HgNa2Po2Sr2Te (space group R-3m, No. 166) / r2SCAN+rVV10 / formation energy: -1.25 eV per atom
Ge3Se5F2 (space group P21) / HSE06+D3 / formation energy: -0.81 eV per atom
Rb2BrClF8 (space group Immm) / r2SCAN meta-GGA / formation energy: -1.64 eV per atom
Hg5N7Zr11 (space group R3m, No. 160) / r2SCAN meta-GGA / formation energy: -1.27 eV per atom
B16WZr7 (space group P6/mmm, No. 191) / r2SCAN meta-GGA / formation energy: -0.94 eV per atom
Mg8Mo15O32Zn (space group Cm, No. 8) / r2SCAN+U / formation energy: -2.23 eV per atom
CdAl3SiN5 (space group P21) / HSE06 hybrid DFT / formation energy: -1.11 eV per atom
Cu8P2S5 (space group Cm) / r2SCAN meta-GGA / formation energy: -0.17 eV per atom
In2O7Si2 (space group C2/m, No. 12) / r2SCAN meta-GGA / formation energy: -2.51 eV per atom
N4Na6W (space group P63mc, No. 186) / r2SCANh / formation energy: -0.43 eV per atom
Sr5Ta6O20 (space group P-1) / r2SCAN+rVV10 / formation energy: -3.35 eV per atom
CaNi2Zn3 (space group P6/mmm, No. 191) / r2SCAN meta-GGA / formation energy: -0.29 eV per atom
BaSr2Sc6Zr6Sb6S3 (space group Pmmn) / r2SCAN meta-GGA / formation energy: -1.22 eV per atom
BiHgPd4Zn2 (space group I4/mmm, No. 139) / r2SCAN meta-GGA / formation energy: -0.34 eV per atom
AsGe (space group Cmc21, No. 36) / r2SCAN meta-GGA / formation energy: -0.06 eV per atom
AlLiN2Sr (space group P2/m, No. 10) / HSEsol / formation energy: -0.98 eV per atom
FeN2W (space group P63/mmc, No. 194) / r2SCAN meta-GGA / formation energy: -0.40 eV per atom
karelianite (O3V2) / HSE06 hybrid DFT / formation energy: -2.77 eV per atom; vs expt.: formation enthalpy = -1219 kJ/mol (298 K, Kubaschewski thermochemical tables)
In3Ni (space group I4/mmm, No. 139) / r2SCAN meta-GGA / formation energy: -0.13 eV per atom
MoPt (space group P4/nmm, No. 129), non-spin-polarized / r2SCAN meta-GGA / formation energy: -0.23 eV per atom
Al2MnO5 (space group Cmcm, No. 63) / r2SCAN meta-GGA / formation energy: -2.77 eV per atom
Hf9W4Se (space group P63/mmc) / r2SCAN meta-GGA / formation energy: -0.27 eV per atom
Mo2O8Pt (space group P2/c, No. 13) / HSE06 hybrid DFT / formation energy: -1.40 eV per atom
Pd3PtSb4 (space group P63/mmc, No. 194) / r2SCAN meta-GGA / formation energy: -0.43 eV per atom
BaHfO6TaTl (space group F-43m, No. 216) / HSEsol / formation energy: -2.95 eV per atom
O4Sr5Te (space group Cmmm, No. 65) / r2SCAN meta-GGA / formation energy: -2.73 eV per atom
C7Sc4Ta3 (space group R-3m, No. 166) / r2SCAN meta-GGA / formation energy: -0.75 eV per atom
GaRbSe2 (space group I4/mcm, No. 140) / HSE06 hybrid DFT / formation energy: -1.05 eV per atom
BGa7Ni21 (space group R-3, No. 148) / r2SCAN meta-GGA / formation energy: -0.28 eV per atom
CaMgP8 (space group P-1, No. 2) / r2SCAN+rVV10 / formation energy: -0.48 eV per atom
CaIn2S8Sc4 (space group C2/m, No. 12) / r2SCAN+rVV10 / formation energy: -1.88 eV per atom
Ba2GeSe3 (space group P31, No. 144) / r2SCAN meta-GGA / formation energy: -1.60 eV per atom